Simulation summary

With PET-MAD-S 1.6 (machine-learned potential), we obtain for CsTaBr6 (R-3) (remark: without LO-TO splitting) a highest phonon wavenumber at q = 0 (without LO–TO splitting) of 224 1/cm. With DFT-PBEsol, we obtain for VHg5Ag2 (I4/mmm) (remark: without LO-TO splitting) a highest phonon wavenumber at q = 0 (without LO–TO splitting) of 139 1/cm. Calculations on Sr6IrO (P-31m) with SevenNet-l3i5 (machine-learned potential) (remark: without LO-TO splitting) yield a highest phonon wavenumber at q = 0 (without LO–TO splitting) of 243 1/cm. With SevenNet-l3i5 (machine-learned potential), we obtain for La2Ni4AuSi3 (P-4m2) (remark: without LO-TO splitting) a highest phonon wavenumber at q = 0 (without LO–TO splitting) of 343 1/cm. With MACE-MPA-0 (machine-learned potential), we obtain for Mn2Ti3GaS8 (R-3m) (remark: not the ground state; without LO-TO splitting) a highest phonon wavenumber at q = 0 (without LO–TO splitting) of 351 1/cm. Calculations on Pt2Pd3 (I4/mmm) with DFT-r2SCAN (remark: without LO-TO splitting) yield a highest phonon wavenumber at q = 0 (without LO–TO splitting) of 204 1/cm. With DFT-HSE06, we obtain for Sc2CuGa3 (P3m1) (remark: without LO-TO splitting) a highest phonon wavenumber at q = 0 (without LO–TO splitting) of 272 1/cm. With PET-OMat-S (machine-learned potential), we obtain for In3Ga4NAs6 (R3m) (remark: without LO-TO splitting) a highest phonon wavenumber at q = 0 (without LO–TO splitting) of 488 1/cm. Calculations on Ba2UZnO6 (Fm-3m) with DFT-PBEsol (remark: without LO-TO splitting) yield a highest phonon wavenumber at q = 0 (without LO–TO splitting) of 739 1/cm. As measured, it has a highest zone-centre phonon of 762 cm⁻¹ (powder, Raman). With PET-OMat-S (machine-learned potential), we obtain for MgMoF6 (P63/mmc) (remark: without LO-TO splitting) a highest phonon wavenumber at q = 0 (without LO–TO splitting) of 691 1/cm. Calculations on C6H8In2O4 (P-1) with rVV10 (remark: without LO-TO splitting) yield a highest phonon wavenumber at q = 0 (without LO–TO splitting) of 3262 1/cm. With PET-OMat-S (machine-learned potential), we obtain for IrNi3Cu3Al (R3m) (remark: without LO-TO splitting) a highest phonon wavenumber at q = 0 (without LO–TO splitting) of 326 1/cm. With DFT-PBEsol, we obtain for Pu2O2S (P-3m1) (under uniaxial strain of +1.6% in the [0001] direction) (remark: without LO-TO splitting) a highest phonon wavenumber at q = 0 (without LO–TO splitting) of 396 1/cm. Calculations on Mn3Cu2Mg3 (Immm) with PET-OMat-S (machine-learned potential) (remark: without LO-TO splitting) yield a highest phonon wavenumber at q = 0 (without LO–TO splitting) of 308 1/cm. With MACE-MPA-0 (machine-learned potential), we obtain for MgGeZn2O4 (I-42m) (remark: without LO-TO splitting) a highest phonon wavenumber at q = 0 (without LO–TO splitting) of 484 1/cm. With DFT-PBEsol, we obtain for YIr2Zn3 (P6/mmm) (remark: without LO-TO splitting) a highest phonon wavenumber at q = 0 (without LO–TO splitting) of 275 1/cm.